Within DFT (r2SCAN), AlMnSi in Fdd2 is found to have an enthalpy of formation of -0.26 eV/atom.

Ti4N in Cmce was studied in DFT (r2SCAN), where its enthalpy of formation equals -0.86 eV/atom.

Au2GeMoO6 in P2_1/m was studied in DFT (r2SCAN), where its enthalpy of formation equals -1.29 eV/atom.

CaAgCoF6 in P212121 was studied in r2SCAN+U, where its volume equals 13.6 A^3/atom.

Within DD-RSH-CAM with spin-orbit coupling, GaCdTe2I in Cm is found to have a calculated bandgap energy of 2.09 eV.

Within DFT (r2SCAN), Al3IrMo in P-3m1 is found to have an enthalpy of formation of -0.38 eV/atom.

Li2NiN in Cmcm was studied in DFT (PBEsol), where its enthalpy of formation equals -0.31 eV/atom.

MoCu2O5 in I4_1/a was studied in r2SCANh, where its largest site-resolved magnetic moment equals 0.68 μ_B, its magnetisation μ0M equals 0.00 T and its energetic preference for ferromagnetism over the lowest-lying alternative ordering equals -5 meV per magnetic atom.

Within DFT (r2SCAN), TiSi2N4 in Fd-3m is found to have a density of 4.14 g/cm3, an E_compound − E_competing phases of 290 meV atom⁻¹ and an energy of cohesion of 5.87 eV/atom.

Within hybrid DFT (HSE06), La2I2Br in C2/m is found to have a calculated bandgap energy of 0.63 eV.

Experiment gives CeO2 (Fm-3m) a formation enthalpy of -1088.7 kJ/mol (298 K). Within DFT (r2SCAN), ceria (CeO2) is found to have an enthalpy of formation of -3.72 eV/atom.

Ti3LiTe6 in P-3m1 was studied in r2SCAN+rVV10, where its enthalpy of formation equals -0.89 eV/atom.

Within DFT (r2SCAN), Si3B4 in P-1 is found to have an enthalpy of formation of 0.07 eV/atom.

Within r2SCAN+DMFT at 600 K with a fixed double counting, paramagnetic, fct iron platinum (double counting: fixed, kelvin: 600) is found to have a DMFT gap in the paramagnetic phase of 0.0 eV.

GeReSi17N30H11 in P1 was studied in DFT (r2SCAN), where its density equals 3.14 g/cm3 and its energy of cohesion equals 5.22 eV/atom.

Within DFT (r2SCAN), MoZn2O5 in Immm is found to have an enthalpy of formation of -1.74 eV/atom.

Within r2SCAN+U, TiTbLa2O6 in Pmn2_1 (remark: 4f levels left out) is found to have a calculated bandgap energy of 1.30 eV.

Within a learned potential, on a structure that the potential relaxed and DFT didn't, FeSc4Si in P2_1/m is found to have a MLIP-relaxed volume (no DFT relaxation) of 19.50 A^3/atom, a MLIP formation energy (MLIP-relaxed structure, no DFT relaxation) of -0.285 eV/atom and a ΔE_MLIP vs. competing phases (MLIP-relaxed, not DFT-relaxed) of 115 meV atom⁻¹.

In experiments on P2O5 (Fdd2), the volume is 12.45 Å³/atom (diffraction). Within r2SCAN+rVV10, O-form phosphorus pentoxide is found to have a volume of 12.3 A^3/atom.

Within r2SCAN+rVV10, TaAl2ZnS6 in P3m1 is found to have an enthalpy of formation of -1.06 eV/atom.

Within r2SCAN+rVV10, IrO3F in P-1 is found to have a density of 6.93 g/cm3, an E_compound − E_competing phases of 39 meV atom⁻¹, an energy of cohesion of 4.26 eV/atom and a total DOS at the Fermi energy of 0.40 per eV per atom.

Within r2SCAN+rVV10 fit to orders, MnNBr in Pmmn is found to have a spin-wave bandwidth (total-energy mapping method) of 98 meV, a Curie-Weiss temperature from energy mapping of 337 K, a MFA Curie temperature from a fit to different magnetic orderings of 337 K and a Dsw (energy-mapping method) of 56 meV Å².

Within DFT (r2SCAN), GdO in F-43m is found to have a net magnetization of 0.00 μB per atom.

Within DFT (r2SCAN), GeSiON2 in Cm is found to have a density of 3.78 g/cm3, an E_compound − E_competing phases of 51 meV atom⁻¹ and an energy of cohesion of 5.43 eV/atom.

V4Si in R-3 was studied in DFT (r2SCAN), where its enthalpy of formation equals -0.42 eV/atom.

Be6C2O3 in P1 (no spin) was studied in DFT (r2SCAN), where its density equals 2.19 g/cm3 and its energy of cohesion equals 5.43 eV/atom.

Within DFT (r2SCAN), LiPbNdIrO6 in Pc is found to have a bulk elastic modulus of 100 GPa.

Within DFT (r2SCAN), the (100) surface of MnAl3N4 in P-4m2 is found to have a surface energy σ of 2.14 J/m^2.

Zr3Hf4GeO16 in I-4m2 was studied in hybrid DFT (HSE06), where its volume equals 10.9 A^3/atom.

Fe2Mo in Fd-3m was studied in DFT (r2SCAN), where its largest site-resolved magnetic moment equals 2.67 μ_B, its magnetisation μ0M equals 1.59 T, its magnitude of the spin polarisation P at the Fermi energy equals 31 % and its energetic preference for ferromagnetism over the lowest-lying alternative ordering equals 33.7 meV per magnetic atom.

Co2Al2Si3 in C2/m was studied in DFT (r2SCAN), where its volume equals 13.8 A^3/atom.

Within r2SCAN+rVV10, ZrZn2S4 in R-3m is found to have a calculated smallest direct band-gap energy Eg,dir of 1.46 eV.